First-principles data

trigonal selenium was studied in PBEsol, where its Voigt–Reuss–Hill shear modulus equals 19.51 GPa, its polycrystalline Young's modulus (Hill) equals 47.81 GPa, its elastic tensor component C11 equals 36.83 GPa, its elastic tensor component C12 equals 10.49 GPa and its elastic tensor component C13 equals 28.83 GPa. Experimentally, it has a shear modulus of 9 GPa, a Young's modulus of 24 GPa, a C11 of 18.7 GPa (hexagonal, single crystal, 300 K), a C12 of 7.1 GPa (hexagonal, single crystal, 300 K) and a C13 of 25.2 GPa (trigonal, single crystal, 298 K). Within PBEsol, In2AlAsSb2 (#156) ((0001) plane strained biaxially by +1.6%) is found to have a mean atomic volume of 31.3 Å³ per atom. YSc2N3 (#11) was studied in PBEsol, where its E_form equals -1.95 eV per atom. Within r2SCAN, fluorite magnesium fluoride (#225) (remark: doubtful: it includes the strain energy of another functional's geometry) is found to have an E_form of -3.67 eV per atom. In the lab, MgF2 (P42/mnm) shows a formation enthalpy of -1124 kJ/mol (quoted CODATA key value). Within optB88-vdW, PbSiP2 (#156) (under 8 GPa pressure) is found to have a mean atomic volume of 22.5 Å³ per atom. Ga4N3P (P-43m) (on the lattice of Al4N3P) was studied in PBEsol, where its bulk modulus B_0 equals 186 GPa. LN (#12) (-0.8% [010] uniaxial strain) was studied in LDA, where its energy difference ΔE with respect to the unstrained lattice equals 0.384 meV per atom and its tension-positive uniaxial stress equals -1.336 GPa. Within MACE-MPA-0 (machine-learned potential), ordered Ba0.5Sr0.5O2 (#97) is found to have an elastic tensor component C44 of 11.96 GPa and a Poisson's ratio from the Hill-averaged bulk and shear moduli of 0.374.